- In2TiF6 [C2/m], +1.5% shear strain between [001] and [010]: WC calculated smallest direct gap 1.699 eV
- InAl4PAs4 [R3m, rhombohedral], [0001] axis strained uniaxially by -1.5%: DFT (PBEsol) calculated smallest direct gap 1.118 eV
- InGaAlN3 [P3m1, trigonal], [0001] axis strained uniaxially by -1%: r2SCANh calculated smallest direct gap 1.938 eV
- MgSiO3 [Cmcm, orthorhombic], cell parameters taken from MgGeO3: HSE06 hybrid DFT calculated smallest direct gap 5.552 eV [expt.: unstrained MgSiO3 (enstatite, Pbca): band gap = 8.8 eV (300 K, normal-incidence specular reflectance)]
- Ge2N2O [Cmc21, orthorhombic]: optB86b-vdW calculated smallest direct gap 2.904 eV
- Li2HgS2 [I4/mmm, tetragonal]: r2SCANh calculated smallest direct gap 1.818 eV
- Bi2OS2 [C2/m, monoclinic]: HSE06+D3(BJ) calculated smallest direct gap 2.056 eV [expt.: Bi2OS2 (P4/nmm): optical gap = 0.99 eV (from a Tauc plot that assumes a direct transition, at an unstated temperature, by diffuse reflectance, on a powder)]
- IrSbP [P21/c, monoclinic], -1.5% equibiaxial strain in (001): DD-RSH-CAM+SOC calculated smallest direct gap 1.219 eV
- AlB4N5 [I-4, tetragonal], external pressure of 2 GPa: PBEsol+D3 calculated smallest direct gap 4.516 eV
- InAl3Se4 [P63mc, hexagonal]: HSE06+D3(BJ) calculated smallest direct gap 2.472 eV
- orthorhombic Bi2SiO5 [Cmc21, orthorhombic]: optB88-vdW calculated smallest direct gap 2.710 eV
- Cs2ZrBr5I [I4mm, tetragonal]: DD-RSH-CAM calculated smallest direct gap 4.954 eV
- RhPS [P213], on the lattice of RhPSe: HSE06 hybrid DFT calculated smallest direct gap 2.285 eV
- Cd3ZnSe3Te [Pm], -2.4% biaxial strain in the (010) plane: LC-ωPBE calculated smallest direct gap 6.231 eV
- Pb2ZrTiO6 [Cm, monoclinic], -4.5% equibiaxial strain in (010): HISS calculated smallest direct gap 3.668 eV, energy relative to the unstrained cell 48.51 meV/atom, mean in-plane stress, positive in tension -13.56 GPa
- GaAl2NP2 [P3m1], +1% biaxial strain in the (0001) plane, other dimensions held: DFT-LDA (remark: doubtful: the gap is so narrow that the bands may be crossed or inverted) calculated smallest direct gap 0.083 eV
- half-Heusler NbIrGe: evGW0@PBEsol calculated smallest direct gap 1.831 eV
- Mg4GeSe5 [I4/m, tetragonal]: HSEsol (remark: doubtful: the cell's symmetry or starting geometry may have kept it from a lower structure) calculated smallest direct gap 1.673 eV
- ordered chalcopyrite ZnSnP2, external pressure of 3 GPa: DFT-LDA calculated smallest direct gap 1.002 eV [expt.: ZnSnP2 (chalcopyrite, I-42d): band gap = 1.45 eV (300 K, direct, undoped)]
- B5N3PAs [Imm2, orthorhombic]: GW (G0W0@HSE06) calculated smallest direct gap 1.613 eV
- MgCdGe2P4 [I-4, tetragonal]: HLE17 calculated smallest direct gap 1.631 eV
- CaGeF6 [Fm-3m, cubic]: HSE06 hybrid DFT calculated smallest direct gap 8.821 eV
- CdTe, -1% equibiaxial strain in (110): DFT-LDA calculated smallest direct gap 0.672 eV [expt.: unstrained CdTe (F-43m): band gap = 1.5 eV (bulk)]
- thortveitite (Sc2Si2O7): r2SCAN-L calculated smallest direct gap 4.678 eV